Simulation summary

Within r2SCAN+SOC, orthorhombic ordered Ba2Zn0.5Cd0.5 (Cmmm, orthorhombic) is found to have a V/N of 46 Å³ per atom.
Within PET-MAD-S 1.6 (machine-learned potential), tetragonal AlPdRh2 (I4/mmm, tetragonal) is found to have a formation energy of -0.4 eV atom⁻¹.
trigonal TeP2O6F2 (P-3, trigonal) (+1% biaxial strain in the (0001) plane) was studied in PBEsol, where its calculated bandgap equals 3.8 eV.
tetragonal AgRh2Y3 (P4/mmm, tetragonal) was studied in PBEsol, where its min. optical phonon freq. at Γ (imag. as negative) equals 60.90 cm^-1, its e-ph resistivity at 300 K (I ∥ ab) equals 13.70 μΩ cm, its c-axis electron-phonon resistivity at 300 K equals 16.57 μΩ cm, its total EPC strength λ equals 0.262 and its average distance an electron travels between collisions at 300 K equals 9.864 nm.
Within PBEsol, LaSc2In3Te6 (Cm) is found to have an incompressibility of 33 GPa.
YSc2Cu3O6 (C2/m) was studied in MACE-MPA-0 (machine-learned potential), where its formation energy equals -2.5 eV atom⁻¹.
Experiment gives unstrained ZnPbF6 (R-3) a = 5.21, c = 14.15 Å (diffraction). ZnPbF6 (R-3) (+3% uniaxial strain along [1-100]) was studied in HSE06, where its unit-cell parameter c equals 14.05 Å, its volumetric mass density equals 5.163 g/cc, its average nearest-neighbor distance ⟨dNN⟩ equals 2.035 Å, its shortest Pb nearest-neighbour distance equals 2.063 Å, its longest Pb–neighbour distance in the first coordination sphere equals 2.065 Å and its strain averaged over the two transverse directions equals -0.091 %.
GaSc4N5 (Imm2) was studied in HSE06+BSE, where its Eb^exc of the direct-exciton ground state equals 0.353 eV and its n_BSE(589 nm) equals 2.572.
Within PBEsol, rhombohedral ordered Hg0.25Cd0.75S0.5Se0.5 (R3m, rhombohedral) is found to have a formation energy of -0.5 eV atom⁻¹.
cubic InCu2Lu (Fm-3m, cubic) (on the lattice of LuAu2In) was studied in LDA, where its density of states within about 0.2 eV of the Fermi energy equals 0.394 states/eV per atom and its mean carrier speed at the Fermi energy equals 7.128 10⁵ m/s.
tetragonal B2NAs (P-4m2, tetragonal) (-1.6% uniaxial strain along [001]) was studied in HSE06, where its calculated bandgap equals 0.6 eV.
Within revTPSS, orthorhombic ordered LiTa0.5Nb0.5O3 (Amm2, orthorhombic) (+0.5% biaxial strain in the (001) plane) is found to have a V/N of 14 Å³ per atom.
Within PET-MAD-S 1.6+D3(BJ) (machine-learned potential), rhombohedral Ca4N2HI (R-3m, rhombohedral) is found to have a GH of 40.50 GPa, a Young's modulus E in the Hill approximation of 96.72 GPa, an elastic modulus C11 of 135.3 GPa, an elastic modulus C12 of 34.64 GPa, an elastic modulus C13 of 22.83 GPa and an elastic modulus C33 of 69.95 GPa.
BaMgAg2Si (I-4m2) was studied in PBEsol, where its incompressibility equals 56 GPa.
Within MACE-MPA-0 (machine-learned potential), tetragonal NiCdOS (P4/nmm, tetragonal) is found to have a V/N of 18 Å³ per atom.
Within LDA, cubic AlTi3C (Pm-3m, cubic) is found to have a min. optical phonon freq. at Γ (imag. as negative) of 226.5 cm^-1.
tetragonal CuLa2LiO2Se2 (P-4m2, tetragonal) was studied in WC, where its calculated min. direct gap equals 1.810 eV.
rhombohedral ordered Mg0.5Zn0.5PtO3 (R3, rhombohedral) was studied in PBEsol, where its V/N equals 11 Å³ per atom.
orthorhombic PdBa2Ge (Amm2, orthorhombic) was studied in PBEsol, where its formation energy equals -0.6 eV atom⁻¹.
Within SevenNet-l3i5+D3(BJ) (machine-learned potential), rutile GeO2 (P42/mnm) (+4.5% shear strain between [001] and [110]) is found to have a min. optical phonon freq. at Γ (imag. as negative) of 145.3 cm^-1.
Within PET-MAD-S 1.6 (machine-learned potential), Sr2TlTaO6 (Fm-3m) is found to have a V/N of 14 Å³ per atom.
CsScS2 (P63/mmc) (at 1.5 GPa) was studied in PET-MAD-S 1.6 (machine-learned potential), where its V/N equals 25 Å³ per atom.
Within LDA, Sr2AlNbO6 (Fm-3m) (+4.5% uniaxial strain along [111]) is found to have a calculated min. direct gap of 2.786 eV.
Within r2SCAN, La2ZrInO (P4/mmm) is found to have a volumetric mass density of 6.956 g/cc, an average nearest-neighbor distance ⟨dNN⟩ of 2.601 Å, an a of 5.219 Å, a unit-cell parameter c of 4.382 Å and a La-site bond length averaged over the 2 nearest neighbours of 2.609 Å.